We ran PET-OMAD-S (machine-learned potential) on In2B2PSb3 (R3m) and found that its mean atomic volume is 22.1 Å^3/atom.
We ran MACE-MPA-0 (machine-learned potential) on orthorhombic Au2 Cu3 Ga2 Ni1 (Amm2) (remark: without LO-TO splitting) and found that its top zone-centre optical mode is 200 1/cm.
When monoclinic Ni1 Ru4 Si5 (C2/m) is calculated with SevenNet-l3i5 (machine-learned potential) (remark: without LO-TO splitting), the top zone-centre optical mode is 340 1/cm.
We ran rVV10 on monoclinic C6 F1 I2 N3 O6 (C2) (at p = 2 GPa) (remark: doubtful: two programs disagree under rVV10) and found that its electron effective mass is 3.97 mₑ.
We ran SevenNet-0 (machine-learned potential) on rhombohedral Cu1 F6 Li3 (R3) and found that its mean atomic volume is 10.1 Å^3/atom.
When monoclinic Cd1 Cu4 S8 Sn2 Zn1 (C2) ((001) biaxial strain, ε = -2%) is calculated with hybrid DFT (HSE06), the cell length a is 7.616 angstrom, the lattice constant b is 10.82 angstrom, the c is 7.914 angstrom, the ρ_calc is 4.715 g/cm^3, the avg. NN distance r_NN is 2.334 angstrom and the minimum first-shell coordination distance d_min of Sn is 2.392 angstrom.
When tetragonal Hf1 In1 Pd2 (P4/mmm) ((001) biaxial strain, ε = +0.8%) is calculated with MS-B86bl, the electronic density of states near the Fermi level (within about 0.2 eV) is 0.492 states/eV per atom, the average Fermi velocity is 4.184 10⁵ m/s, the energy relative to the unstrained structure is 1.329 meV/atom and the average in-plane stress (tensile positive) is 1.474 GPa.
When cubic Hf1 K2 O6 Ru1 (Fm-3m) is calculated with DFT (r2SCAN), the electronic density of states near the Fermi level (within about 0.2 eV) is 0.336 states/eV per atom, the spin polarization ratio near the Fermi energy is 90.07 %, the G_VRH is 110.5 GPa, the Hill Young's modulus E_H is 275.0 GPa, the elastic stiffness c11 is 386.1 GPa and the elastic stiffness c12 is 76.14 GPa.
We ran HSEsol on cubic Al1 Cu1 Pt1 Ru1 (F-43m) (remark: doubtful) and found that its total magnetic moment per atom is 0.47 μB per atom.
We ran vdW-DF-cx on monoclinic Br2 I4 Nb1 Rb2 (C2/m) and found that its formation energy per atom is -1.54 eV/atom.
When α-perfluoromethane is calculated with GW (G₀W₀@r2SCAN), the calculated band gap E_g is 14.62 eV.
When trigonal Cu1 F6 Ge1 (P-31c) is calculated with DFT (r2SCAN), the mean atomic volume is 11.3 Å^3/atom.
When monoclinic Br1 Ga2 I1 (C2/m) is calculated with r2SCAN-L (remark: doubtful: it includes the strain energy of another functional's geometry), the formation energy per atom is -0.62 eV/atom.
We ran MS1 on Hf3TiCr2Si4 (Amm2) and found that its calculated band gap E_g is 0.00 eV.
When orthorhombic C1 Cl1 N1 (Pmmn) (at p = 3 GPa) is calculated with PBEsol+D3(BJ), the mean atomic volume is 15.5 Å^3/atom. Experimentally, C1 Cl1 N1 (Pmmn) at ambient pressure has a volume of 21.63 Å³/atom (diffraction).
When orthorhombic CH4N2Se (Pnma) is calculated with DD-RSH-CAM, the calculated band gap E_g is 5.99 eV.